DFT (PBE) predicts that Al2CS (P3m1) has a formation energy of -0.5 eV/atom.
PBE+D4 gives ε-tricopper antimonide (remark: doubtful: it includes the strain energy of another functional's geometry) a formation energy of 0.1 eV/atom. Measurements on Cu3Sb (phase not stated) find a formation enthalpy of -2.5 kcal/mol, or -0.0271 eV/atom (298 K).
PET-MAD-S 1.6 (machine-learned potential) predicts that hexagonal Ge3Sn3P2N6 (No. 174) has a formation energy of 0.2 eV/atom.
DFT (r2SCAN) predicts that monoclinic SnSiGe (No. 8) (remark: doubtful: it includes the strain energy of another functional's geometry) has a formation energy of 0.1 eV/atom.
MACE-MPA-0 (machine-learned potential) predicts that trigonal Y3C2I (No. 164) has a formation energy of -0.7 eV/atom.
DFT (LDA) gives a 2D sheet of alpha-magnesium chloride (1 layer) (remark: doubtful: it includes the strain energy of another functional's geometry) a formation energy of -2.1 eV/atom.
DFT (PBE) gives galena (lead sulfide) (remark: doubtful: it includes the strain energy of another functional's geometry) a formation energy of -0.5 eV/atom. When it is measured, the formation enthalpy is -100.4 kJ/mol (298 K).
rev-vdW-DF2 predicts that ReSTe (R3m) has a formation energy of 0.0 eV/atom.
PBEsol+D3(BJ) gives periclase (magnesium oxide) (remark: doubtful: it includes the strain energy of another functional's geometry) a formation energy of -2.9 eV/atom. Experimentally, it has a formation enthalpy of -601.7 kJ/mol (298 K, Kubaschewski thermochemical tables).
PBE+D3(BJ) predicts that As2SeS2 (Cm) has a formation energy of -0.2 eV/atom.
PET-OMAD-S (machine-learned potential) gives trigonal Ta3Nb2VN6 (No. 157) a formation energy of -1.3 eV/atom.
PET-OMat-S (machine-learned potential) gives Cd2Sn4S3Se3 (P2/m) a formation energy of -0.4 eV/atom.